Computed values

Ti4InAlN2 [P-6m2]; MACE-MPA-0 (machine-learned potential); heat of formation -1.15 eV per atom
1T-tin(IV) selenide [No. 164], -0.75% uniaxial deformation along [1-100]; GW (G0W0 from PBEsol); computed smallest direct gap 1.350 eV [lab value: unstrained SnSe2 (CdI2 type, P-3m1): smallest direct gap 1.97 eV (single crystal, 77 K, allowed direct transitions, optical absorption edge)]
CrTi4NbN6 [No. 164]; LAK; DOS near EF (about ±0.4 eV) 0.375 states/eV per atom; spin polarization ratio near the Fermi energy -1.90 %; maximum local spin moment 2.541 μB
PbGeC2 [P-4m2]; DFT-PBEsol; lowest zone-center optical phonon frequency (negative if imaginary) 133.9 cm⁻¹
RuPtIr2Si8 [No. 10], at 2.5 GPa; revTPSS; DOS near EF (about ±0.4 eV) 0.351 states/eV per atom
spinel LiTi2O4 [No. 227], under biaxial strain of +4.5% in the (001) plane; DFT-PBEsol; DOS near EF (about ±0.4 eV) 0.338 states/eV per atom; ΔE vs. the undeformed cell 24.52 meV/atom; mean in-plane stress (negative in compression) 8.028 GPa
Ge2SiC [No. 156], under biaxial strain of +1.5% in the (0001) plane; RPBE (remark: doubtful); DOS near EF (about ±0.2 eV) 0.102 states/eV per atom
ordered Ta0.5Nb0.5C [No. 123]; DFT-r2SCAN; volume 11.2 Å³/atom
MgCd2ZnTe4 [Cm], +1.5% shear strain between [100] and [010]; DFT-r2SCAN; average electron effective mass 0.13 m₀
WNiGe [P4/nmm]; TPSS; DOS near EF (about ±0.2 eV) 0.367 states/eV per atom
In3GaTe4 [I422]; DFT-PBE; heat of formation -0.25 eV per atom
CoAgZn2 [No. 123], under biaxial strain of +1% in the (001) plane; PW91; lowest zone-center optical phonon frequency (negative if imaginary) 101.0 cm⁻¹
AuTeI [No. 14], under biaxial strain of +1.5% in the (010) plane; PBE+D3(BJ); cell parameter a 7.149 Å; cell parameter along the b axis 7.422 Å; unit cell dimension c 7.533 Å; calculated density 7.790 g/cm^3; average nearest-neighbor distance 2.683 Å; shortest Te–neighbor distance in the first coordination shell 2.670 Å [lab value: AuTeI (P21/c): a = 7.313, b = 7.624, c = 7.255 Å (crystal structure determination, on the paper's own axes)]
ordered InP0.6As0.4 [No. 160]; GFN1-xTB (tight binding); lowest zone-center optical phonon frequency (negative if imaginary) 23.96 cm⁻¹
ordered SrZr0.5Ti0.5O3 [No. 225]; DFT-PBEsol; cell parameter a 8.018 Å; calculated density 5.288 g/cm^3; average nearest-neighbor distance 2.136 Å; shortest Zr–neighbor distance in the first coordination shell 2.063 Å; d_max from Zr to its first coordination shell 2.063 Å
chalcopyrite CuTlSe2, biaxially strained by -2.25% in the (110) plane, cell otherwise fixed; DFT (LDA); ΔE vs. the undeformed cell 12.14 meV/atom; mean in-plane stress (negative in compression) -3.615 GPa
ordered Si0.5Ge0.5 [No. 156]; DFT-PBE; lowest zone-center optical phonon frequency (negative if imaginary) 61.62 cm⁻¹
silicon dioxide (SiO2) [No. 180], +1% uniaxial deformation along [0001]; vdW-DF2; lowest zone-center optical phonon frequency (negative if imaginary) -72.24 cm⁻¹
LaFeIn2 [Cmmm]; MACE-MPA-0 (machine-learned potential); bulk modulus K 62 GPa
ordered PbZr0.5Ti0.5O3 [No. 99], under biaxial strain of -3.6% in the (100) plane; DFT-PBE; computed band gap 1.75 eV
GeBi2Sb2S7 [No. 164]; GLLB-SC; computed band gap 0.97 eV
Au5Ag6Sb3 [No. 156]; DFT (LDA) (remark: doubtful); DOS near EF (about ±0.4 eV) 0.336 states/eV per atom
CaZn2Sb2 [No. 164]; PET-OMat-S (machine-learned potential); volume 26.2 Å³/atom [lab value: volume 25.50 Å³/atom (diffraction)]
ScLiF4 [No. 166]; mBJ; computed band gap 6.81 eV